Simulation summary

compound  space group  system  method  result  observed
wurtzite indium monophosphide  -  -  DFT-HSE06  mean atomic volume 26 Å^3/atom  InP (F-43m): volume 25.03 Å³/atom (diffraction)
Sr4NiZn3  Pmm2, orthorhombic  -  DFT-r2SCAN  shear modulus 12 GPa; elastic modulus 31 GPa  -
La5B2O2N4  C2/m, monoclinic  -  DFT-r2SCAN  crystallographic density Dx 6.75 g cm⁻³; decomposition energy ΔEd (compound minus competing phases) -1 meV/atom; atomisation energy per atom 6.39 eV per atom; electronic density of states at the Fermi level N(EF) 0.22 per eV per atom  -
Ni6SiAs  Cmcm, orthorhombic  -  anisotropic Eliashberg theory in r2SCAN  Tc within anisotropic Migdal-Eliashberg theory at the r2SCAN level 0.0 K  -
Y3Pt4Ge6  P21/m  (014) surface  DFT-r2SCAN  WF 4.2 eV  -
CdAl12O19  P63/mmc  -  G0W0 with the Bethe-Salpeter equation (from r2SCAN)  calculated optical energy gap from BSE on top of G0W0 3.83 eV; lowest direct exciton energy (G0W0+BSE) 3.83 eV; binding energy Eb of the lowest singlet exciton (G₀W₀ bands) 0.838 eV  -
chalcopyrite CGSe  -  -  r2SCAN's bands fitted to HSE06's (with spin-orbit coupling)  band gap used in the calculation (HSE06 with spin-orbit coupling) 1.30 eV  -
NaBa3Ru2O9  P63/mmc, hexagonal  (0001) face  DFT-r2SCAN  surface energy 0.6 J/m²  -
La4Sb2I3  P-3m1, trigonal  -  r2SCAN+rVV10  shear modulus 13 GPa; elastic modulus 35 GPa  -
Y2Mn2Ni15  R-3m, rhombohedral  -  DFT-r2SCAN  largest atomic magnetic moment 3.66 μ_B; magnetisation μ0M 0.73 T; absolute spin polarisation at the Fermi level 64 %; energy of the lowest non-ferromagnetic order relative to the ferromagnetic state 8 meV per magnetic atom  -
Dy5Ni2In4  Pbam, orthorhombic  -  r2SCAN+rVV10  ΔEf -0.6 eV per atom  -
Hf5BN4  R-3m, rhombohedral  -  DFT-r2SCAN  shear modulus 162 GPa; elastic modulus 400 GPa  -
SrBi2Te4  R-3m, rhombohedral  -  vdW-DF3-opt2  mean atomic volume 35 Å^3/atom  -
ScSiH  Cmcm  (130) surface  DFT-r2SCAN  WF 4.1 eV  -
GdRuO4  C2/c  -  DFT-r2SCAN  mean atomic volume 12 Å^3/atom  -
CsTlO2  P63/mmc, hexagonal  temperature: 300  DFT-HSE06  largest principal value of the lattice thermal conductivity tensor at 300 K (HSE06, phonon BTE) 2.74 W/m-K; direction-averaged LTC in the isotopically pure limit at 300 K (phonon BTE at the HSE06 level) 2.42 W/m-K; relative weight of the four-phonon channel in the scattering of phonons that carry heat, from HSE06-based Boltzmann transport at 300 K 9.0 %; phonon mean free path at 50% cumulative lattice thermal conductivity at 300 K (BTE, HSE06) 5.5 nm; phonon thermal conductivity along a at 300 K from the BTE with HSE06 force constants 2.74 W/m-K; lattice thermal conductivity along the b axis at 300 K from the Boltzmann transport equation with HSE06 2.74 W/m-K  -
Rb2Zn3SiAs4  C222, orthorhombic  -  r2SCAN+rVV10  total magnetic moment per atom 0.0 μB per atom  -
sodium metagallate  R-3m, rhombohedral  -  r2SCANh  high-frequency dielectric constant 3.19; lowest Γ-point optical vibrational wavenumber 180 1/cm; highest optical phonon frequency for q → 0 including the nonanalytic term 645 1/cm  -
Ba3Cr2S6  R-3c, rhombohedral  -  DFT-r2SCAN  compression modulus 58 GPa  -
CuAlTeS  Cc, monoclinic  -  r2SCAN+rVV10  shear modulus 32 GPa; elastic modulus 84 GPa  -
CaLa2Se4  I-42d, tetragonal  (213) face  r2SCAN+rVV10  surface energy 0.8 J/m²  -
BaPd5Ge3  Cmcm, orthorhombic  -  DFT-r2SCAN  mean atomic volume 19 Å^3/atom  -
Tl2GeS3  P-1, triclinic  -  r2SCAN+rVV10  compression modulus 22 GPa  -
SrZnB2O5  C2  -  DFT-HSE06  total magnetic moment per atom 0.0 μB per atom  -
In4S  I4/m, tetragonal  (301) face  r2SCAN+rVV10  surface energy 0.5 J/m²  -
NiAs-type IrSn  P63/mmc, hexagonal  -  DFT-r2SCAN  total magnetic moment per atom 0.0 μB per atom  -
Li2Sn2Se3  C2/c, monoclinic  -  DFT-r2SCAN  mean atomic volume 25 Å^3/atom  -
ErZnAsO  P4/nmm, tetragonal  -  r2SCAN+rVV10  lattice contribution to the thermal conductivity at 300 K, maximized over direction (Boltzmann equation, r2SCAN functional) 7.61 W/m-K; relative increase in κph at T = 300 K with all elements monoisotopic (r²SCAN including dispersion forces) 0.73 %  -
Zr2Nb2Rh  I4/mmm, tetragonal  -  DFT-r2SCAN  total magnetic moment per atom 0.0 μB per atom  -
ErNi2P2  I4/mmm, tetragonal  -  r2SCAN+rVV10  middle principal plasma frequency normalised by the highest 0.87; solar absorptivity of a planar surface 48 %; visible light transmission (VLT) at 10 nm film thickness 34 %; −ε′/ε″ (633 nm) 0.00; reflectance at 633 nm 48 %; reflectance contrast between polarisations at 633 nm 14 points  -
wolframite-type magnesium wolframate  -  -  Meep, on r2SCAN with the gap of HSE06  ER of the wire-grid polarizer (WGP) at 365 nm 0.0 dB; wire-grid polarizer transmittance at 365 nm 96 %  -
Sc2SnSe  R-3m  -  DFT-r2SCAN  shear modulus 32 GPa; elastic modulus 83 GPa  -